| Crystal | Space group | Case | expt. | Theory | Remark | Result |
|---|---|---|---|---|---|---|
| SnGe2SiSe8 | P2 | In substituting for Ge (site 2 of 2), 1 in 8 | - | DD-r2SCANH | doubtful: the k-mesh, or the interpolation on it, may be too coarse | calculated widest gap near the Fermi level 2.231 eV |
| ordered CdS0.75Se0.25 | P-4m2 | neutral Se monovacancy (VSe), periodic cell with 32 atoms | - | HSE06 | - | calculated widest gap near the Fermi level 1.993 eV; calculated gap between filled and empty levels 1.993 eV |
| Pb3TiSn2O9 | P3m1 | neutral Pb vacancy (site 1 of 3), 30-atom cell | - | HSE06 | - | calculated widest gap near the Fermi level 3.372 eV; calculated gap between filled and empty levels 0.000 eV; net spin moment of the cell 2 μB; largest spin moment on one atom 0.228 μB |
| Ba2TlNbO6 | R-3 | neutral O monovacancy (VO), periodic cell with 30 atoms | - | DD-r2SCANH | - | calculated widest gap near the Fermi level 3.532 eV; calculated gap between filled and empty levels 3.532 eV |
| CdZn3STe3 | Pm | neutral Zn vacancy (site 3 of 3), 32-atom cell | - | HSE06 | doubtful: the run may have ended in a false, metastable or unconverged electronic or spin state | calculated widest gap near the Fermi level 1.791 eV; calculated gap between filled and empty levels 0.000 eV |
| LaSF | P4/nmm | substitutional Br on the F site (BrF), 25% Br-doped | undoped LaSF (tetragonal, PbFCl type, P4/nmm): optical gap 3.0 eV (diffuse reflectance) | HSE06 | - | calculated widest gap near the Fermi level 2.249 eV; calculated gap between filled and empty levels 2.249 eV |
| KCr3S5 | C2/m | substitutional Mn on the Cr site (MnCr) (site 1 of 4), 1 out of 12 | - | HSE06 | not the ground state | calculated widest gap near the Fermi level 1.132 eV; calculated gap between filled and empty levels 1.132 eV; net spin moment of the cell 37 μB; largest spin moment on one atom 4.023 μB |
| Li2HfTeO6 | R3 | substitutional S on the O site (SO) (4-fold site), 1 out of 24 | undoped Li2HfTeO6 (R3): band gap 3.98 eV (powder) | GW (G0W0@r2SCAN) | - | calculated widest gap near the Fermi level 4.580 eV; calculated gap between filled and empty levels 4.580 eV |
| ordered AlP0.125As0.625Sb0.25 | Pm | neutral Al self-interstitial (Al_i), periodic cell with 48 atoms | - | HSE06 | - | calculated widest gap near the Fermi level 0.965 eV; calculated gap between filled and empty levels 0.000 eV |
| CdRh2O4 | I41/amd | Ir substituting for Rh, 1 in 8 | - | GW (G0W0@HSE06) | - | calculated widest gap near the Fermi level 2.388 eV; calculated gap between filled and empty levels 2.388 eV |
| Rb₂LiInF₆ | Fm3̄m, No. 225 | potassium substitutional on rubidium, 1 in 8 | - | HSE06 | - | calculated widest gap near the Fermi level 7.851 eV; calculated gap between filled and empty levels 7.851 eV |
| MgAg2GeO4 | I-4 | substitutional Au on the Mg site (AuMg), 1 out of 4 | - | HSE06 | doubtful | calculated widest gap near the Fermi level 1.119 eV |
| In7AlP2As6 | Pmm2 | - | - | HSE06 | - | calculated widest gap near the Fermi level 0.816 eV; calculated gap between filled and empty levels 0.816 eV |
| TaIrSi | F-43m | - | - | GW (G0W0@HSE06) | - | calculated widest gap near the Fermi level 1.392 eV; calculated gap between filled and empty levels 1.392 eV |
| LiMnO2 | Fddd | Zn substituting for Li, 1 in 8 | - | GW (G0W0@r2SCAN) | - | calculated widest gap near the Fermi level 2.015 eV; calculated gap between filled and empty levels 2.015 eV |
| NiRhF6 | R-3 | - | - | r2SCAN | - | calculated widest gap near the Fermi level 1.752 eV; calculated gap between filled and empty levels 0.245 eV |
| MgCo2V2O8 | C2/m | substitutional Sn on the vanadium site (Sn_V), 1 out of 4 | - | PBEsol0 | doubtful | calculated widest gap near the Fermi level 2.106 eV |
| CaY2ZrO6 | R3 | - | - | r2SCAN-L | - | calculated widest gap near the Fermi level 4.791 eV; calculated gap between filled and empty levels 4.791 eV |
| Cs2ScTlI6 | R-3 | substitutional Br on the I site (BrI), 1 out of 18 | - | HSE06 | - | calculated widest gap near the Fermi level 3.411 eV; calculated gap between filled and empty levels 3.411 eV |
| HgZn5Te6 | R3 | - | - | HSE06 | - | calculated widest gap near the Fermi level 1.768 eV; calculated gap between filled and empty levels 1.768 eV |
| KAgCdS2 | P2/c | neutral Ag-on-Cd antisite, 30-atom cell | undoped KAgCdS2 (alloy, P-3m1): band gap 1.92 eV (diffuse reflectance) | DD-r2SCANH | - | calculated widest gap near the Fermi level 1.992 eV; calculated gap between filled and empty levels 1.344 eV; net spin moment of the cell 1 μB; largest spin moment on one atom 0.208 μB |
| VNb4O12 | P1 | - | - | PBEsol | - | calculated widest gap near the Fermi level 1.810 eV; calculated gap between filled and empty levels 0.289 eV |
| TiAl2Cl8 | C2/c | substitutional Ta on the Ti site (TaTi), 1 out of 4 | - | DD-RSH-CAM | doubtful | calculated widest gap near the Fermi level 4.211 eV |
| CsPbCO3F | P-6m2 | substitutional Sn on the Pb site (SnPb), 1 out of 6 | undoped CsPbCO3F (P-6m2): band gap 4.1 eV (experimental value quoted from Tran et al. 2014) | PBEsol | doubtful: the cell's symmetry or starting geometry may have kept it from a lower structure | calculated widest gap near the Fermi level 2.961 eV; calculated gap between filled and empty levels 2.961 eV |
| Si2N2O | Cmc21 | substitutional W on the Si site (WSi), 1 out of 24 | - | HSE06 | - | calculated widest gap near the Fermi level 2.718 eV; calculated gap between filled and empty levels 2.718 eV; net spin moment of the cell 2 μB |
| Ba2In2O5 | P4/mmm | substitutional Cd on the In site (CdIn), 1 out of 8 | Ba2In2O5 (Ima2): optical gap 2.94 eV (at an unstated temperature, by diffuse reflectance spectroscopy, on a polycrystal) | PBEsol0 | doubtful | calculated widest gap near the Fermi level 0.978 eV; net spin moment of the cell 0.000 μB; largest spin moment on one atom 0.000 μB |
| Cu2CdSiSSe3 | Cm | - | - | TASK | - | calculated widest gap near the Fermi level 1.531 eV; calculated gap between filled and empty levels 1.531 eV |
| MgSe | P42/mnm | - | MgSe (zinc blende, F-43m): band gap 4.05 eV (300 K) | r2SCAN+SOC | - | calculated widest gap near the Fermi level 3.214 eV; calculated gap between filled and empty levels 3.214 eV |
| MgZn7S5Se3 | Cm | As substituting for S (site 3 of 5), 1 in 10 | - | r2SCAN | doubtful | calculated widest gap near the Fermi level 1.631 eV |
| RbAgC2 | P4/mmm | substitutional N on the C site (NC), 1 out of 16 | - | mBEEF | - | calculated widest gap near the Fermi level 2.687 eV; calculated gap between filled and empty levels 0.000 eV |
| ordered In0.25Ga0.75P0.25As0.75 | P1 | substitutional Be on the Ga site (BeGa) (next to 3 As and 1 P), 1 out of 12 | - | r2SCAN | - | calculated widest gap near the Fermi level 0.901 eV; calculated gap between filled and empty levels 0.000 eV |
| Sb2Se2Te | R-3m | V substituting for Sb, 1 in 14 | - | HSE06 | - | calculated widest gap near the Fermi level 0.626 eV; calculated gap between filled and empty levels 0.072 eV; net spin moment of the cell 2 μB; largest spin moment on one atom 2.439 μB |